W₂Pt₆CuAg₃ (I4mm); PBEsol; density of states within about 0.4 eV of the Fermi level: 0.623 states/eV per atom; energy of mixing from WPt3Cu2 and WPt3Ag2 in the P4/mmm structure: 14.79 meV/atom
Ga2PAs (P1), Ge substituting for Ga (site 3 of 4), under +2% of biaxial strain in the (010) plane ({110} on the underlying cubic axes), 1 in 16; HSE06; calculated widest gap near the Fermi level: 1.273 eV; calculated gap between filled and empty levels: 0.000 eV [observed: undoped Ga2PAs (alloy, F-43m): band gap 2.0 eV (300 K)]
ScZrIrAg (F4̄3m), (110) slab, film 4.7 angstroms in thickness; HSE06; density of states within about 0.2 eV of the Fermi level: 0.817 states/eV per atom
Sn₂As₂Te₅ (P3̄m1), P_As, doped with 7.14% phosphorus; HSE06 (remark: doubtful: the k-mesh, or the interpolation on it, may be too coarse); calculated widest gap near the Fermi level: 0.390 eV; calculated gap between filled and empty levels: 0.390 eV
Sr₃TiRuO₇ (I4mm), V_Sr⁰ (site 1 of 3), 48 atoms per supercell; HSE06; density of states within about 0.4 eV of the Fermi level: 0.048 states/eV per atom; spin polarisation near the Fermi level: -91.81 %; net spin moment of the cell: 10 μB; largest spin moment on one atom: 1.633 μB
GaAl₂P₂Sb (Cm); HSE12s+SOC (remark: doubtful); hole mass (harmonic mean over directions): 0.389 m_e
ZrTiSi₂Se₂ (P4mm), V_Zr⁰, 48 atoms per supercell; CAM-B3LYP (remark: doubtful); calculated widest gap near the Fermi level: 1.321 eV; calculated gap between filled and empty levels: 1.321 eV
ordered Mg₀.₅Hg₀.₅S (Pna2₁); r2SCAN; electron effective mass: 0.22 m_e
Pd4S (P-421c); PBEsol+DMFT; calculated band gap: 0.00 eV
W₂Pd (P4/nmm); HSE06; volume: 15.4 Å³/atom
Mg₂YAu (Cmcm), (001) slab, film 12.0 angstroms in thickness; BEEF-vdW (remark: doubtful: it includes the strain energy of another functional's geometry); surface energy: 0.99 J/m2
Zr₂Pd₄ZnAl (P3̄m1); PBEsol; density of states within about 0.4 eV of the Fermi level: 0.580 states/eV per atom
IrPdNi4Ge4Si2 (I4mm); r2SCAN+rVV10; formation energy: -0.17 eV/atom
TiMoGa (I4mm), Zn substituting for Ga, 1 in 9; SG4 (remark: doubtful: it includes the strain energy of another functional's geometry); substitution energy: 0.97 eV
YBiO4 (P2/c), (001) surface, 8.2 Å film; HISS; calculated band gap: 3.45 eV
Ag₂CdSiSSe₃ (Cm), (010) slab, film 8.2 angstroms in thickness; HSE06; electron affinity: 4.21 eV